We ran SevenNet-l3i5+D3(BJ) (machine-learned potential) on ordered Ge₀.₅Sn₀.₅O₂ in Cmmm, #65 and found that its mean atomic volume is 11 Å3/atom.

We ran PET-OMat-S (machine-learned potential) on Ba₂Sr₂MoRuO₈ in Amm2, #38 and found that its mean atomic volume is 15 Å3/atom.

We ran GFN1-xTB (tight binding) on B₄P₂AsSb in Pmm2, #25 and found that its mean atomic volume is 13 Å3/atom.

We ran GGA-PBEsol on ZnIn₂ in I4/mcm, #140 and found that its mean atomic volume is 22 Å3/atom.

When ordered Ge₀.₁₂₅Sn₀.₈₇₅ in P-43m, #215 is calculated with GGA-PBEsol, the mean atomic volume is 33 Å3/atom.

When Zn₅CdS₆ in P31m, #157 is calculated with GGA-PBE, the mean atomic volume is 21 Å3/atom.

We ran GGA-PBE on Mg₄CuAu₃Sn₄ in P-43m, #215 and found that its mean atomic volume is 22 Å3/atom.

When chernovite (yttrium arsenate) is calculated with r²SCAN, the mean atomic volume is 13 Å3/atom. In experiments on it, the volume is 12.40 Å³/atom (diffraction).

We ran MS2 on rocksalt strontium selenide in Fm-3m, #225 and found that its mean atomic volume is 31 Å3/atom. When it is measured, the volume is 30.23 Å³/atom (diffraction).

We ran GGA-PBE on Ba₂YNbO₆ (BYNO) in Fm-3m, #225 and found that its mean atomic volume is 15 Å3/atom. As measured, it has a volume of 14.99 Å³/atom (diffraction).

We ran MACE-MPA-0 (machine-learned potential) on Fe₃Ni₂ in C2/m, #12 and found that its mean atomic volume is 12 Å3/atom.

When TaWMo in Cmmm, #65 is calculated with PET-MAD-S 1.6 (machine-learned potential), the mean atomic volume is 16 Å3/atom.